Calculated properties

PBE run on SnPbSeS (P4/mmm) finished: atomic volume = 27.4 Å³/atom
PBE+D3(BJ) run on MnS2, 2D slab, two monolayers stacked with a 180° twist, sulfur above manganese finished: lattice constant a = 3.289 Å, mean nearest-neighbor separation = 2.321 Å, out-of-plane distance between the outermost atoms = 8.288 Å, vertical separation of the two layer centers = 5.615 Å
PBEsol run on diamond cubic Si finished: isotropic shear modulus μ (Hill approximation) = 61.61 GPa, Hill Young's modulus EH = 151.6 GPa, single-crystal elastic constant C11 = 156.4 GPa, single-crystal elastic constant C12 = 62.37 GPa, single-crystal elastic constant C44 = 73.82 GPa [lab value: shear modulus = 66.7 GPa (298 K, Voigt-Reuss-Hill average), Young's modulus = 160 GPa (300 K, nominal value), C11 = 166 GPa (diamond, ultrasonic wave propagation), C12 = 64 GPa (single crystal, 300 K), C44 = 79.51 GPa (diamond, single crystal)]
LDA run on GaIn3S2Se2 (P3m1, no. 156) (remark: doubtful: it includes the strain energy of another functional's geometry) finished: heat of formation = -0.57 eV/atom
PBE run on GaN6Sc4Y (P2/c, no. 13), 2/2 SL finished: directionally averaged hole effective mass (harmonic mean) = 0.470 m_e
PET-OMAD-S (machine-learned potential) run on Al3As2Ga3P2Sb2 (Pm, no. 6), 1/1 SL finished: bulk modulus B0 = 61 GPa
r2SCAN run on Ge3Sn (P3m1, no. 156) finished: atomic volume = 25.8 Å³/atom
PET-MAD-S 1.6 (machine-learned potential) run on CaLa (P4/mmm, no. 123), 3/3 SL (remark: doubtful: it relaxed to a cell whose proportions differ from the given one's by over 8%) finished: atomic volume = 39.4 Å³/atom
r2SCAN run on Ta2MoWN4 (P-6m2), 2 + 2 superlattice finished: mass density = 13.78 g/cm³, mean nearest-neighbor separation = 2.200 Å, lattice constant a = 2.908 Å, unit-cell edge length c = 22.95 Å, average distance from Mo to its 6 nearest neighbors = 2.210 Å, average distance from W to its 6 nearest neighbors = 2.197 Å
LDA run on Cr2S2Se, 2D slab, parallel bilayer, S-on-Cr stacking finished: magnetization M = 0.79 μ_B/atom
r²SCAN+rVV10 run on CoPtPdNi (Pmmm) (remark: doubtful: it includes the strain energy of another functional's geometry) finished: heat of formation = -0.05 eV/atom
rSCAN run on CoNiGe4 (P4/mmm) finished: density of states within about 0.4 eV of the Fermi energy = 0.299 states/eV per atom
PBE+D3(BJ) run on Te2Ti, 2D slab finished: lattice constant a = 3.667 Å, mean nearest-neighbor separation = 2.757 Å, out-of-plane distance between the outermost atoms = 3.533 Å
PBE run on MgCd3Se2S2 (P-42m), 2 + 2 superlattice finished: heat of formation = -0.80 eV/atom
HSE06@PBE run on Ga2SSe, 2D slab finished: calculated direct band gap = 3.242 eV
r2SCAN run on Ge4MoSi4WZr2 (Pmc2_1, no. 26), 2/2 SL finished: heat of formation = -0.19 eV/atom